monoclinic NiBaO2 (P21/m) | r2SCAN+U | net spin moment: 0.50 μB per atom
Tl4AuBr3 (I-43m) | HSE06 hybrid DFT | calculated E_gap: 0.91 eV
orthorhombic TiRbF4 (Imma) | r2SCAN meta-GGA | formation enthalpy: -3.47 eV atom⁻¹
hexagonal PdSmAs (P-62m) | DFT (PBE) | V/N: 20.4 Å³/atom
Mg2Zr (I4/mmm) | r2SCAN meta-GGA (remark: the magnetic order is undecided) | maximum magnetic moment on an individual atom: 0.56 μ_B | magnitude of the spin polarization at the Fermi level: 0.0 %
cubic vanadium monoxide (Pm-3m) | r2SCAN+U+rVV10 | density: 5.30 g/cc | decomposition energy ΔEd (compound minus competing phases): 293 meV/atom | density of states at the Fermi energy: 0.36 per eV per atom; vs experiment: VO (Fm-3m): density = 5.5 g/cm³
monoclinic MnLiF4 (P21/c) | r2SCAN meta-GGA | V/N: 10.9 Å³/atom
rhombohedral ordered Sr0.5Ca0.5Br2 (R-3m) | vdW-DF3-opt2 | density: 3.65 g/cc | decomposition energy ΔEd (compound minus competing phases): 40 meV/atom
3R-gallium(II) selenide | r2SCAN meta-GGA | V/N: 25.7 Å³/atom; vs experiment: GaSe (P63/mmc): volume = 24.24 Å³/atom (diffraction)
monoclinic thiocyanogen (C2) | r2SCAN+D4 | formation enthalpy: 0.55 eV atom⁻¹
cubic AlCr3C (Pm-3m) | r2SCAN meta-GGA | formation enthalpy: -0.02 eV atom⁻¹
tetragonal Zr4Lu4O3 (I4/mmm), spin-restricted | r2SCAN meta-GGA | V/N: 18.4 Å³/atom
hexagonal CuBa2SbTe (P63/mmc) | HSE06 hybrid DFT | calculated smallest valence-to-conduction band separation at the same k-point: 1.46 eV
orthorhombic MnFe2O6H3 (Pmn21) | r2SCAN+U | maximum magnetic moment on an individual atom: 3.90 μ_B | net magnetization: 0.00 T | ferromagnetic stabilization energy relative to the lowest competing magnetic order: -145 meV per magnetic atom
tetragonal Ir2GdB2 (I4/mmm) | r2SCAN meta-GGA | net spin moment: 1.43 μB per atom
RbPbBr3 (Pnma) | HSE06 hybrid DFT | calculated E_gap: 4.18 eV